compound, space group, system, method, remark, result, expt.
CrVO4-type indium phosphate, -, -, r2SCAN+D3(BJ), doubtful: it relaxed to a cell whose proportions differ from the given one's by over 8%; without LO-TO splitting, highest-frequency Γ mode without LO–TO splitting 1107 cm-1, -
CuORb, I4/mmm, -, DFT-PBEsol, -, mean atomic volume 21.4 Å3/atom, volume 22.04 Å³/atom (diffraction)
Br6HgInNa, P312, -, DD-PBE0, -, computed bandgap energy 3.80 eV, -
AuIrTi4, P4/mmm, -, r2SCAN+SOC, -, computed bandgap energy 0.00 eV, -
BaAl5, P6/mmm, -, DFT (LDA), -, N(E) within ~0.2 eV of E_F 0.444 states/eV per atom, -
Bi3SbSe2Te4, R3m, "+1.5% uniaxial strain along [1-100], other dimensions held", rVV10, -, computed min. direct gap 0.248 eV, -
AlKTe2, C2, -, DSH, -, computed min. direct gap 3.929 eV, -
Al2As2InSb, P3m1, -, DFT-r2SCAN, -, lattice parameter a 4.234 angstrom; lattice constant c 10.36 angstrom; ρ_calc 4.548 g/cm³; mean nearest-neighbour distance 2.512 angstrom, -